DFT-LDA gives a dilute Cu impurity in W₅Si₃ (pentatungsten trisilicide) (space group P4/nmm) a heat of solution of Cu of 0.94 eV, a heat of solution of Cu at saturation of 0.94 eV, a change of volume by one atom of Cu of -0.7 Å³ and an excess of the heat at saturation over that from the element of 0.00 eV.
r²SCAN+rVV10 gives Li₃IrPd₄Cd₄In₄(331) (space group Fm-3m) a surface energy of 1.2 J/m².
r²SCAN+rVV10 gives potassium strontium nickel germanide (KSr₂Ni₅Ge₅) (space group P4/nmm) a shear modulus of 25 GPa and a Young's modulus of 60 GPa.
r²SCAN+rVV10 gives BaYSbS (space group P4/nmm) a shear modulus of 32 GPa and a Young's modulus of 80 GPa.
PBEsol ΔSCF, scaled to measurement gives NaAcN₂H₂ (space group C2/m) an estimated energy of Ce³⁺'s lowest 4f-5d absorption of 2.48 eV.
r2SCAN meta-GGA predicts that magnesium scandium telluride (Mg₂Sc₂Te₅) (space group P6₃/mmc) has a formation energy of -1.2 eV per atom.
r2SCAN meta-GGA gives a (010) slab of scandium titanium ruthenium silicide (ScTi₃Ru₆Si₂) (space group Immm) a surface energy of 2.4 J/m².
HSE06 hybrid DFT predicts that mercury zinc phosphide (HgZn₃P₈) (space group Pc) has a calculated least direct gap of 1.35 eV and a calculated band gap with spin-orbit coupling of 1.35 eV.
r2SCAN meta-GGA predicts that Sc6RuSb2 (space group P-62m) has a shear modulus of 42 GPa and a Young's modulus of 108 GPa.
r²SCANh predicts that gold indium molybdenum oxide (AuIn₁₅Mo₈O₄₈) (space group Cm) has a net magnetic moment of 0.0 μB per atom.
r²SCAN+rVV10 gives Ca₇Cd₄Sb₄Te₅ (space group P-3m1) a calculated band gap of 0.9 eV.
HSE06 hybrid DFT gives CsLuO2 (space group P63/mmc) a calculated least direct gap of 4.41 eV and a calculated band gap with spin-orbit coupling of 3.98 eV.
r2SCAN meta-GGA gives a (110) slab of BaTiO₃ (BTO) (space group C222₁) a surface energy of 0.8 J/m².
HSE06 hybrid DFT gives CdIn10SnTe12Se6 (space group P1) a calculated band gap of 0.1 eV.
r2SCAN meta-GGA predicts that a neutral oxygen monovacancy in sodium silver oxide (NaAg₃O₄) (space group P2₁/c) (O-rich limit) has a formation energy of 1.4 eV.
r2SCAN meta-GGA gives TcGe2 (space group C2/m) a shear modulus of 79 GPa and a Young's modulus of 203 GPa.
r2SCAN meta-GGA gives TlBa2ReO6 (space group C2/m) a volume of 17 Å³ per atom.
HSE06 hybrid DFT gives zinc beryllium selenide (ZnBeSe₂) (space group I-42d) a calculated band gap of 3.6 eV.
a learned potential (on structures that it relaxed and DFT didn't) predicts that SrTa₂O₆ (strontium metatantalate) (space group I4/mmm) (ion: Sr, by: vacancy, directions: 1) has a migration barrier for Sr by vacancies along the easiest path, by a learned potential of 5.18 eV.
DFT (PBEsol) gives the Ni-Al-Sn compound Ni₂AlSn₂ (space group P-3m1) a net magnetic moment of 0.0 μB per atom.
r2SCAN meta-GGA gives SrCd₃GeS₆(001) (space group Cc) a surface energy of 0.5 J/m².
DFT (PBEsol) gives the Y-Mg-Ni compound Y₂MgNi₂ (space group P4/mbm) a bulk modulus of 77 GPa.
Experimentally, CuFeO2 (R-3m) has a bulk modulus of 148 GPa (powder, high-pressure X-ray diffraction). r2SCAN meta-GGA gives delafossite cuprous ferrite a bulk modulus of 160 GPa.
r²SCAN+rVV10 predicts that rubidium silver iodide (RbAg₂I₃) (space group Pnma) has a shear modulus of 6 GPa and a Young's modulus of 16 GPa.
r2SCAN meta-GGA predicts that LiLaNi (space group P-62m) has a density of 5.51 g/cm³, an energy above competing phases of 80 meV/atom, a cohesive energy of 3.48 eV/atom and a states at Fermi level of 0.56 per eV per atom.
r2SCAN meta-GGA predicts that a (331) slab of Li-Ru-Al compound Li₂RuAl (space group F-43m) has a surface energy of 1.3 J/m².
r2SCAN meta-GGA gives a (001) slab of scandium vanadium nitride (ScVN) (space group P4/nmm) a work function of 2.0 eV.
DD-r²SCANH with spin-orbit coupling gives yttrium indium sulfide (YIn₃S₆) (space group P2₁/m) a calculated band gap of 2.3 eV.
r²SCAN+rVV10 gives Dy₂CF₂ (space group P4/nmm) a formation energy of -2.6 eV per atom.
r2SCAN meta-GGA gives BeCN₂ (space group Fddd) a volume of 12 Å³ per atom.
HSE06 hybrid DFT predicts that silver aluminum fluoride (AgAlF₆) (space group R-3) has a calculated least direct gap of 3.28 eV and a calculated band gap with spin-orbit coupling of 2.88 eV.
r²SCAN+rVV10 predicts that lead thorium iodide (PbThI₆) (space group P-31c) has a net magnetic moment of 0.0 μB per atom.